trigonal Nb2V4O9 (P-3c1, No. 165), gap: HSE06, wavelength: 589, thickness: 30
functional: r²SCAN+U
computed E_P at the smallest direct gap: 0.00 eV

tetragonal ZnGe5As2 (P-4m2, No. 115)
functional: DFT-HSE06
formation energy per atom: -0.10 eV per atom

tetragonal MgGeN2 (I-42d, No. 122)
functional: DFT-HSE06
computed smallest valence-to-conduction band separation at the same k-point: 3.96 eV
computed band gap in the presence of spin-orbit coupling: 3.96 eV
experiment: MgGeN2 (Pna21): band gap = 4.28 eV (film, optical transmittance)

rhombohedral Y8Ir13Cu3 (R-3m, No. 166)
functional: DFT-r2SCAN
crystal density: 13.44 g/cm³
E_hull (compound itself excluded from the hull): 33 meV atom⁻¹
E_coh: 6.47 eV per atom
DOS at E_F: 0.66 per eV per atom

cubic In4SbTe3 (Pm-3m, No. 221)
functional: r²SCAN+rVV10
formation energy per atom: -0.33 eV per atom

tetragonal Cu2HgTiS4 (P-42m, No. 111), temperature: 300
functional: DFT-r2SCAN
lattice contribution to the c-axis thermal conductivity at room temperature from Boltzmann transport theory at the r2SCAN level: 0.98 W/m-K

GaAlF4 (Cc)
functional: DFT-r2SCAN
atomic volume: 13.2 Å³ per atom

monoclinic OsIrGeAs3 (Pm, No. 6)
functional: r²SCAN+rVV10
net magnetic moment μ: 0.00 μB/atom